First-principles data

Within r2SCAN+D3(BJ), CuAu-I ordered In0.5Ga0.5As (remark: doubtful: so small a gap may close between the k-points) is found to have a calculated band gap of 0.1 eV. In experiments on In0.5Ga0.5As (alloy, F-43m), the band gap is 0.72 eV (polycrystal, 300 K, direct, n = 5e16 to 2.5e18 cm-3, photoconductivity).
Within DFT-HSE06, GeSi5 (No. 156) is found to have a calculated band gap of 1.2 eV.
Within HSE06@PBE, Cd3SSeTe (No. 1) (Cm order with 71% unlike pairs) is found to have a calculated band gap of 1.3 eV.
10H-SiC (P3m1) (-3.6% uniaxial strain along [0001], other dimensions held) was studied in LAK, where its calculated band gap equals 2.6 eV. Experiment gives unstrained SiC (phase not stated) a band gap of 2.86 eV (single crystal, 300 K, optical absorption).
Within HSE06@PBE, Al3P2As (No. 156) (+1% uniaxial strain along [0001]) is found to have a calculated band gap of 2.3 eV.
Within DFT-r2SCAN, Zr3Si5C8 (P3m1) (+2% uniaxial strain along [0001], other dimensions held) is found to have a calculated band gap of 1.0 eV.
HfLu2SiO7 (No. 8) was studied in HSEsol, where its calculated band gap equals 6.0 eV.
ordered W0.25Mo0.75S2 (No. 187) (+0.75% uniaxial strain along [11-20]) was studied in HSE06@PBE, where its calculated band gap equals 1.2 eV.
IrMoO6 (No. 123) (at 10 GPa) was studied in DFT-PBE, where its calculated band gap equals 0.0 eV.
Within r2SCAN+rVV10, Sn3Pb3STe5 (No. 47) is found to have a calculated band gap of 0.0 eV.
Mn3TeO6 (manganese orthotellurate) (No. 148) was studied in DFT-r2SCAN (remark: not the ground state; doubtful), where its calculated band gap equals 0.6 eV. As measured, Mn3TeO6 (R-3) has an optical gap of 2.6 eV (from a plot for an indirect gap, at room temperature, by diffuse reflectance, on a powder).
SiO2 (silicon dioxide) (No. 92) (at 4 GPa) was studied in DFT-HSE06, where its calculated band gap equals 7.8 eV. Experiment gives SiO2 (phase not stated) at ambient pressure a band gap of 9.0 eV (indirect).